B2NP in Pmm2, no. 25 / PBE+D3(BJ) / average volume per atom: 12.0 Å³/atom
BaSrRu2O6 in Imm2, no. 44, -0.5% (001) biaxial strain / SevenNet-0 (machine-learned potential) / average volume per atom: 13.0 Å³/atom
NbP in I4_1md, no. 109 / PBE / average volume per atom: 16.0 Å³/atom
HfTe2 in P-3m1, no. 164, pressure: 4 GPa / PBE+D3(BJ) / average volume per atom: 26.0 Å³/atom
La2GaScO6 in P4/mmm, no. 123 / LDA / average volume per atom: 12.0 Å³/atom
HfTiTaN3 in P-3m1, no. 164, -0.75% (0001) biaxial strain / CHGNet 0.3.0 (machine-learned potential) / average volume per atom: 10.7 Å³/atom
ordered CdSe0.5Te0.5 in P3m1, no. 156, -1.6% (0001) biaxial strain / PET-OMat-S (machine-learned potential) / average volume per atom: 32.4 Å³/atom
WMoO6 in Pmm2, +1% biaxial strain in the (010) plane / PET-OMat-S (machine-learned potential) / average volume per atom: 14.6 Å³/atom
ZrNbCN in P4/mmm, no. 123 / r2SCAN / average volume per atom: 11.8 Å³/atom
TaTi7Si8 in Pmmm / PET-OMAD-S (machine-learned potential) / average volume per atom: 14.3 Å³/atom
PbZn2PSb in P4mm / PBEsol / average volume per atom: 24.5 Å³/atom
V2O5 in I4/mmm, no. 139, pressure: 16 GPa / PBEsol / average volume per atom: 13.6 Å³/atom [measured: V2O5 (Pmmn) at ambient pressure: volume = 12.91 Å³/atom (diffraction)]
GeZrO3 in Amm2, no. 38 / SevenNet-l3i5 (machine-learned potential) / average volume per atom: 14.9 Å³/atom
GeSiCSn in P3m1, no. 156, -2% (0001) biaxial strain / MACE-MPA-0 (machine-learned potential) / average volume per atom: 18.2 Å³/atom
Pb2SbTaS6 in C2/m, no. 12 / PBE / average volume per atom: 24.7 Å³/atom
Ba2CoCuO6 in P-3m1, no. 164, uniaxially strained by -3% along [0001] / PBEsol / average volume per atom: 12.9 Å³/atom
antiferrodistortive SrTiO3, -3.6% (001) biaxial strain / PET-OMat-S (machine-learned potential) / average volume per atom: 11.7 Å³/atom [measured: unstrained SrTiO3 (I4/mcm): volume = 11.84 Å³/atom (diffraction)]
rock salt LiBr in Fm-3m, no. 225 / PET-OMat-S (machine-learned potential) / average volume per atom: 20.9 Å³/atom [measured: volume = 20.81 Å³/atom (diffraction)]
Ni2Al3Ge in Fd-3m, no. 227 / PBE / average volume per atom: 13.9 Å³/atom
hcp Hf / PBEsol (remark: doubtful) / average volume per atom: 21.5 Å³/atom [measured: volume = 22.35 Å³/atom (diffraction)]
Ge5C3 in P-43m, -2% uniaxial strain along [001] / PBE / average volume per atom: 14.7 Å³/atom
PdNiAs in P-62m, no. 189, uniaxially strained by +3.6% along [11-20] / PBE / average volume per atom: 14.3 Å³/atom
TaN in P-62m, -0.75% biaxial strain in the (10-10) plane / PBE / average volume per atom: 11.4 Å³/atom [measured: unstrained TaN (P-62m): volume = 11.34 Å³/atom (diffraction)]
TiSnS4 in Imma, no. 74, -4.5% (001) biaxial strain / PET-OMAD-S (machine-learned potential) / average volume per atom: 19.9 Å³/atom
TiOBr2 in P4/mmm, no. 123 / LDA / average volume per atom: 23.2 Å³/atom
Se in P3_121, no. 152, uniaxially strained by +1.5% along [0001] / LDA / average volume per atom: 23.6 Å³/atom [measured: unstrained Se (P3221): volume = 27.10 Å³/atom (diffraction)]
1T-TiSe2, pressure: 2 GPa / r2SCAN / average volume per atom: 21.4 Å³/atom [measured: TiSe2 (P-3m1) at ambient pressure: volume = 21.80 Å³/atom (diffraction)]
Pb3Zr2TiO9 in Amm2, no. 38, -4.5% (100) biaxial strain / r2SCAN / average volume per atom: 13.2 Å³/atom
HfNi2Si2 in I4/mmm, no. 139, +1% (001) biaxial strain / PET-OMAD-S (machine-learned potential) / average volume per atom: 13.4 Å³/atom
BaSrHf2O6 in P4/mmm / PET-MAD-S 1.6 (machine-learned potential) / average volume per atom: 14.2 Å³/atom
Li2ZrMoO6 in R3, no. 146, pressure: 5 GPa / PET-OMAD-S (machine-learned potential) / average volume per atom: 10.2 Å³/atom
ordered RuGe0.5Si0.5 in P2_1, no. 4, uniaxially strained by -0.75% along [010] / PBE / average volume per atom: 13.9 Å³/atom